Computed values

Formula, Symmetry, Case, Theory, Average volume per atom [Å³ per atom], expt.
LiNbO3-type MgO3Ti, #161, -, rigid-ion Morse (force field), 10.3, MgO3Ti (R-3): volume = 10.25 Å³/atom (diffraction)
N8Si3Ti3, #166, -, PET-OMat-S+D3(BJ) (machine-learned potential), 9.6, -
SnWO5, Pmn21, -, SevenNet-l3i5 (machine-learned potential), 14.6, -
As3Nb2P5W2, #8, +1% uniaxial strain along [010], r2SCAN, 16.3, -
Ca3PSb, P3m1, at 2 GPa, PBEsol, 27.7, -
CdS2Zn, #160, -1.6% uniaxial strain along [0001], Stillinger-Weber (force field), 22.0, -
CSi7, #215, -, PBE, 17.5, -
Ge4Si, Imma, -1.5% biaxial strain in the (010) plane, PBE, 22.7, -
Ge3Si3N8, Pm, -, MACE-MPA-0+D3(BJ) (machine-learned potential), 11.4, -
Zr2Rh, I4/mcm, -, PBEsol, 19.2, -
rock-salt GaN, #225, -, PET-OMAD-S (machine-learned potential), 9.4, GaN (P63mc): volume = 11.52 Å³/atom (diffraction)
MgPb2S2Se, #71, -2.4% biaxial strain in the (001) plane, PBE, 24.2, -
CN3Nb4, #44, -, MACE-MPA-0 (machine-learned potential), 11.1, -
LaO3Ti, #156, -, PBEsol, 12.8, LaO3Ti (Pm-3m): volume = 12.05 Å³/atom (diffraction)
SiPSe3, P21/c, -, PBE, 27.0, -
Bi2MnSe4, #12, -, PBEsol, 25.5, -